First-principles data

When ordered Al₀.₂₅Ga₀.₇₅N (space group Cc, monoclinic) is calculated with PET-OMAD-S (machine-learned potential), the volume per atom is 11.2 A^3/atom.
We ran PBEsol on tetragonal BaTiO₃ (space group P4mm, tetragonal) ((100) in-plane biaxial strain of -0.75%) and found that its volume per atom is 12.5 A^3/atom. As measured, unstrained BaTiO3 (P4mm) has a volume of 12.85 Å³/atom (diffraction).
We ran PBEsol on Na5Cl4Br (space group R-3m) (-1.2% biaxial strain in the (11-20) plane) and found that its volume per atom is 22.5 A^3/atom.
When ordered Sn₀.₅Si₁.₅GeC (space group Pmm2, orthorhombic) ((001) in-plane biaxial strain of +2.4%) is calculated with r2SCAN, the volume per atom is 16.7 A^3/atom.
We ran PBEsol+D3 on cubic CsPbI₃ (at 1 GPa) and found that its volume per atom is 45.6 A^3/atom. Experiment gives CsPbI3 (Pnma) at ambient pressure a volume of 44.39 Å³/atom (293 K, diffraction).
When Mg₄MnO₅ (space group R3̄m, rhombohedral) (uniaxial [0001] strain of -1.6%) is calculated with MACE-MPA-0 (machine-learned potential), the volume per atom is 10.0 A^3/atom.
We ran PBE on HfZr₂Nb₂N₅ (space group R3m, rhombohedral) (at 16 GPa) and found that its volume per atom is 10.9 A^3/atom.
We ran PBE on B4 MgSe and found that its volume per atom is 27.0 A^3/atom.
We ran PBEsol on CoPdNiSi6 (space group Imm2) (-0.8% uniaxial strain along [010]) and found that its volume per atom is 13.6 A^3/atom.
We ran LDA on Fe2Pt3 (space group R-3m) and found that its volume per atom is 13.4 A^3/atom.
When NiSi₂ (space group Fm3̄m, cubic) is calculated with rSCAN, the volume per atom is 13.0 A^3/atom. In experiments on it, the volume is 13.17 Å³/atom (diffraction).
When cubic TlI (space group Pm3̄m, cubic) is calculated with PBEsol, the volume per atom is 35.4 A^3/atom. Measurements on it find a volume of 36.99 Å³/atom (diffraction).
When rock-salt InN (space group Fm-3m) is calculated with PBE, the volume per atom is 13.1 A^3/atom. Experimentally, InN (P63mc) has a volume of 15.39 Å³/atom (diffraction).
We ran MEAM (force field) on 6H-SiC (space group P6₃mc, hexagonal) (uniaxial [112̄0] strain of +1%) and found that its volume per atom is 10.4 A^3/atom. When unstrained SiC (6-layer polytype, P63mc) is measured, the volume is 10.36 Å³/atom (diffraction).
We ran PBEsol on Ge₂Bi₂SeTe₄ (space group Cm, monoclinic) and found that its volume per atom is 30.6 A^3/atom.
We ran PBE on WC-type NbN (space group P-6m2) and found that its volume per atom is 10.9 A^3/atom. Measurements on it find a volume of 10.44 Å³/atom (diffraction).
When 2H-AlP is calculated with PBE, the volume per atom is 20.9 A^3/atom.
We ran MACE-MPA-0 (machine-learned potential) on ordered In₀.₅Ga₀.₅Se₀.₅Te₀.₅ (space group Ima2, orthorhombic) and found that its volume per atom is 29.5 A^3/atom.
We ran r2SCAN on Ba2SrHfTi2O9 (space group Cmmm) (+2% biaxial strain in the (001) plane) and found that its volume per atom is 13.5 A^3/atom.
We ran r2SCAN+D3(BJ) on AlB4N3As2 (space group Cm) and found that its volume per atom is 13.3 A^3/atom.
When marcasite FeS2 (space group Pnnm) (+2% biaxial strain in the (001) plane) is calculated with PBE, the volume per atom is 14.0 A^3/atom. In the lab, unstrained FeS2 (Pnnm) shows a volume of 13.61 Å³/atom (diffraction).
When ordered Cd₀.₅Zn₀.₅Te (space group Pmm2, orthorhombic) ((001) in-plane biaxial strain of +1%) is calculated with PET-MAD-S 1.6 (machine-learned potential), the volume per atom is 32.0 A^3/atom.
When HfTiGeSi3 (space group C2) (+0.5% uniaxial strain along [100]) is calculated with PBEsol, the volume per atom is 15.3 A^3/atom.
When cubic CaHfO₃ (at 8 GPa) is calculated with PBE, the volume per atom is 13.4 A^3/atom.